[PBEsol+D3(BJ)-ATM] ordered Ge0.5Si0.5C (P-6m2, hexagonal): lowest ω_opt(Γ) (< 0 if imaginary) = 52.25 cm-1, average high-frequency dielectric constant = 9.931, direction-averaged n(0) = 3.151
[DFT (PBEsol)] Ru3Sb4 (C2/m, monoclinic), ε_[010] = +2.25%, uniaxial: cell volume per atom = 20 Å³ per atom
[SevenNet-l3i5 (machine-learned potential)] Na3InO2 (Pmmm, orthorhombic): compression modulus = 31 GPa
[revTPSS] ordered W0.5Mo0.5Te2, nanosheet, isotropic in-plane strain of +2.4%: ionization energy = 5.0 eV
[optB88-vdW] Mo3VS7Se (Cm) (remark: doubtful): density of states N(E) averaged over approximately EF ± 0.4 eV = 0.260 states/eV per atom
[DFT (r2SCAN)] tetragonal zirconium oxysulfide (P4/nmm, tetragonal), -2.4% equibiaxial strain in (110): calculated energy gap = 1.1 eV
[rVV10] AlB3N4 (Imm2, orthorhombic), under 3 GPa pressure: cell volume per atom = 10 Å³ per atom
[DFT (PBE)] wurtzite indium nitride, +1.5% equibiaxial strain in (0001): lowest ω_opt(Γ) (< 0 if imaginary) = 86.73 cm-1
[DFT (PBEsol)] K2WO4 (C2/m), -0.8% biaxial strain in the (001) plane: a = 12.22 Å, lattice constant b = 6.052 Å, c lattice constant = 7.524 Å, ρ_calc = 4.314 g/cm3, average nearest-neighbour interatomic distance = 2.035 Å, smallest first-neighbour distance of oxygen = 1.783 Å [measured: K2WO4 (C2/m): a = 12.39, b = 6.105, c = 7.56 Å (crystal structure determination, on the paper's own axes); unstrained K2WO4 (monoclinic, C2/m): density 4.208 g/cm³]
[DFT (PBE)] lead telluride, nanosheet (remark: without LO-TO splitting): highest Γ-point phonon frequency = 140 cm-1
[hybrid DFT (HSE06)] Li2TaNbO6 (P4/m): calculated direct gap Eg,dir = 3.732 eV
[DFT (PBEsol)] tantalum arsenide (P6_3mc, hexagonal): density of states N(E) averaged over approximately EF ± 0.2 eV = 1.105 states/eV per atom, Fermi velocity averaged over the Fermi surface = 4.018 10⁵ m/s
[DFT-LDA] ordered Mg0.125Zn0.875O (P3m1, trigonal) (remark: doubtful: it includes the strain energy of another functional's geometry): formation enthalpy = -1.8 eV atom⁻¹
[DFT (PBE)] ordered PtGe0.25Si0.75 (Pm, monoclinic): formation enthalpy = -0.6 eV atom⁻¹
[DFT (r2SCAN)] rhombohedral TaBiBa2O6: me* = 0.51 mₑ
[DFT (PBEsol)] ordered Ga0.5Al0.5P (P3m1, trigonal): single-crystal elastic constant C33 = 180.6 GPa, single-crystal elastic constant C44 = 38.60 GPa, νH = 0.265, HV (empirical estimate) = 7.218 GPa, polycrystalline longitudinal elastic wave velocity vl = 6.783 km/s, speed of sound (shear waves, polycrystal) = 3.838 km/s